Calculated properties

## TiNb2C2 (#166)
DFT (r2SCAN) results
mean atomic volume: 12.5 Å^3/atom

## CuAl3P2Se2 (P-4m2)
DFT (r2SCAN) results
mean atomic volume: 21.0 Å^3/atom

## Co2Sn3S3 (R-3)
DFT (r2SCAN) results
mean atomic volume: 18.8 Å^3/atom

## FeGa4 (#229)
DFT (r2SCAN) results
mean atomic volume: 17.0 Å^3/atom

## Cu2GaBSe4 (#82)
DFT (r2SCAN) results
mean atomic volume: 19.3 Å^3/atom

## alpha-tungsten monoboride (#141)
DFT (r2SCAN) results
mean atomic volume: 10.3 Å^3/atom
lab value: volume 10.27 Å³/atom (diffraction)

## Hf5Sb4 (#87)
DFT (r2SCAN) results
mean atomic volume: 25.5 Å^3/atom

## Ta2Si (I4/mcm)
DFT (r2SCAN) results
mean atomic volume: 16.0 Å^3/atom

## UFeAs2 (#129)
DFT (r2SCAN) results
mean atomic volume: 18.8 Å^3/atom

## monazite-type calcium sulphate
r2SCAN+rVV10 results
mean atomic volume: 11.7 Å^3/atom
lab value: CaSO4 (Cmcm): volume 12.73 Å³/atom (diffraction)

## Ni3FeS4 (#215)
DFT (r2SCAN) results
mean atomic volume: 17.1 Å^3/atom

## KCaAl2F9 (C2221)
DFT (r2SCAN) results
mean atomic volume: 12.7 Å^3/atom
lab value: volume 12.83 Å³/atom (diffraction)

## M-LiTa3O8
DFT (r2SCAN) results
mean atomic volume: 11.5 Å^3/atom
lab value: volume 11.41 Å³/atom (diffraction)

## Hf5Ge3 (#193)
DFT (r2SCAN) results
mean atomic volume: 18.9 Å^3/atom

## Heusler Fe2TiSi
DFT (r2SCAN) results
mean atomic volume: 11.2 Å^3/atom

## Dion–Jacobson layered perovskite RbLaNb2O7 (#123)
DFT (r2SCAN) results
mean atomic volume: 15.3 Å^3/atom

## strontium zinc niobate (Sr3ZnNb2O9) (#164)
DFT (r2SCAN) results
mean atomic volume: 12.9 Å^3/atom

## Co7NiSi16 (#225)
DFT (r2SCAN) results
mean atomic volume: 12.5 Å^3/atom

## TaAu (P4/mmm)
DFT (r2SCAN) results
mean atomic volume: 17.3 Å^3/atom

## CaNiN (P42/mmc)
DFT (r2SCAN) results
mean atomic volume: 14.6 Å^3/atom
lab value: volume 14.98 Å³/atom (diffraction)

## Y3HfN4 (#65)
DFT (r2SCAN) results
mean atomic volume: 13.7 Å^3/atom

## Na3Sn (I4/mmm)
DFT (r2SCAN) results
mean atomic volume: 27.6 Å^3/atom

## ZnAlAsSe (#160)
DFT (r2SCAN) results
mean atomic volume: 22.8 Å^3/atom

## Zr3TiN (#12)
DFT (r2SCAN) results
mean atomic volume: 18.5 Å^3/atom